Computed values

[SevenNet-l3i5+D3(BJ) (machine-learned potential)] HfZrO4 (space group Pmmn): ΔEf = -3.48 eV atom⁻¹
[PBEsol] ordered NbAs₀.₅P₀.₅ (space group P6̄m2, #187): mass density = 7.418 g/cm³, ⟨dNN⟩ = 2.545 Å, unit cell dimension a = 3.330 Å, c-axis length = 6.798 Å, average of the 6 shortest interatomic distances from the Nb site = 2.567 Å
[r2SCAN] 4H-zinc monosulfide (space group P6₃mc, #186), relaxed from P63mc polymorph 2: computed E_gap = 2.76 eV; vs experimental value: band gap = 3.85 eV (4H)
[HSE06@PBE] Pb6TeS2Se3 (space group Cm): computed minimum direct band gap = 1.071 eV
[PET-OMAD-S (machine-learned potential)] lead silicide PbSi (space group P6₃mc, #186): V/N = 29.5 A^3/atom
[PBEsol] calcium difluoride (space group Pnnm, #58): mass density = 2.756 g/cm³, ⟨dNN⟩ = 2.242 Å, unit cell dimension a = 5.154 Å, lattice parameter b = 5.156 Å, c-axis length = 3.540 Å, average of the 3 shortest interatomic distances from the F site = 2.253 Å; vs experimental value: CaF2 (fluorite, Fm-3m): density = 3.2 g/cm³
[PBEsol] hafnium zirconium titanium nitride HfZr₃TiN₅ (space group Cm, #8), -2.4% [001] uniaxial strain: unit cell dimension a = 10.50 Å, lattice parameter b = 3.195 Å, c-axis length = 7.578 Å, mass density = 8.490 g/cm³, ⟨dNN⟩ = 2.201 Å, minimum first-shell distance around N = 2.166 Å
[PBEsol] intermetallic LaGa₂ (space group P6/mmm, #191): V/N = 23.1 A^3/atom; vs experimental value: volume = 23.79 Å³/atom (diffraction)
[AM05] intermetallic TiTaRu₂ (space group P4/mmm, #123): V/N = 14.7 A^3/atom
[r2SCAN+rVV10] SiCO₄ (space group Cmmm, #65): wavenumber of the lowest-lying optical phonon at the Brillouin zone centre (negative if imaginary) = -712.4 cm^-1
[PBE] spinel cadmium gallium oxide (space group Fd3̄m, #227) (remark: without LO-TO splitting): highest Γ-point phonon frequency = 669 cm^-1
[PBEsol] vanadium tantalum silicide VTa₃Si₄ (space group Pmmm, #47): V/N = 14.8 A^3/atom
[r2SCAN] thorium(IV) oxide (space group Fm3̄m, #225), biaxially strained by +1% in the (001) plane: computed E_gap = 4.85 eV; vs experimental value: unstrained ThO2 (fluorite (cubic), Fm-3m): band gap = 5.4 eV (single crystal, spectroscopic ellipsometry)
[SevenNet-l3i5 (machine-learned potential)] lithium selenoindate (space group P4̄m2, #115) (remark: without LO-TO splitting): highest Γ-point phonon frequency = 323 cm^-1
[optB88-vdW] intermetallic IrRh (space group Pmmm, #47), -0.5% [001] uniaxial strain: mean density of states in a window of roughly ±0.2 eV centred on EF = 1.139 states/eV per atom
[PBEsol] BeCd2HgSe4 (space group Pmm2): ΔEf = -0.48 eV atom⁻¹
[MACE-MPA-0 (machine-learned potential)] molybdenum(IV) telluride, 2D sheet, +3% uniaxial strain along the shortest lattice vector: strain energy Es = 4.907 meV/atom, uniaxial stress (tension positive) = 1.373 N/m
[PBEsol+SOC] β-brass (ZnCu): mean density of states in a window of roughly ±0.2 eV centred on EF = 0.244 states/eV per atom, average band velocity magnitude at EF = 13.46 10⁵ m/s
[PBEsol] chromium vanadium phosphide CrVP₂ (space group P3̄m1, #164): mean density of states in a window of roughly ±0.2 eV centred on EF = 0.475 states/eV per atom, average band velocity magnitude at EF = 3.081 10⁵ m/s
[BLYP] γ-molybdenum monocarbide (remark: without LO-TO splitting): highest Γ-point phonon frequency = 561 cm^-1
[RPBE] ordered Si₀.₅Ge₀.₅ (space group P6₃/mmc, #194): ΔEf = 0.39 eV atom⁻¹
[PBE] SbAlPAs (space group Pmm2, #25): ΔEf = -0.11 eV atom⁻¹
[r2SCAN] cubic perovskite lead(II) titanate: V/N = 12.2 A^3/atom; vs experimental value: PbTiO3 (P4mm): volume = 12.67 Å³/atom (158 K, diffraction)
[PBEsol] nickel tin antimonide Ni₉Sn₂Sb (space group I4/mmm, #139), +3% [100] uniaxial strain (remark: doubtful: the average over energy may be far from the value at the Fermi level itself, and can even change the other way): mean density of states in a window of roughly ±0.4 eV centred on EF = 0.883 states/eV per atom
[PBEsol] lanthanum sesquioxide (space group P3̄m1, #164), fixed Y₂O₃ cell: static dielectric constant ε0 = 15.8; vs experimental value: La2O3 (phase not stated): static permittivity = 30 (gate dielectric material)
[SevenNet-0+D3(BJ) (machine-learned potential)] ordered WS₁.₂₅Te₀.₇₅ (space group Pm, #6), under 2 GPa pressure: V/N = 19.3 A^3/atom
[PBE0] WMoS4 (space group P-6m2), -3% biaxial strain in the (0001) plane: computed E_gap = 2.15 eV; vs experimental value: unstrained WMoS4 (alloy, P63/mmc): band gap = 1.4 eV (photoluminescence at ambient conditions)
[PBE] ordered W₀.₇₅Mo₀.₂₅Si₂ (space group C2/m, #12), under 4 GPa pressure: V/N = 13.4 A^3/atom
[PBEsol] palladium cadmium arsenide Pd₃Cd₃As₂ (space group Pm, #6), fixed Pd₃Cd₃Sb₂ cell: D(EF) = 0.462 states/eV per atom
[PBEsol] cesium yttrium fluoride CsYF₄ (space group R3̄m, #166): mass density = 4.587 g/cm³, ⟨dNN⟩ = 2.336 Å, unit cell dimension a = 4.019 Å, c-axis length = 23.12 Å, average of the 6 shortest interatomic distances from the Cs site = 2.885 Å
[PBEsol] calcium yttrium tantalum fluoride Ca₂YTaF₁₂ (space group C222, #21), fixed Sr₂YTaF₁₂ cell: ⟨dNN⟩ = 2.100 Å, average of the 10 shortest interatomic distances from the Ca site = 2.651 Å
[PBE] scandium indium aluminum nitride Sc₂InAlN₄ (space group P2/m, #10) (remark: without LO-TO splitting): highest Γ-point phonon frequency = 661 cm^-1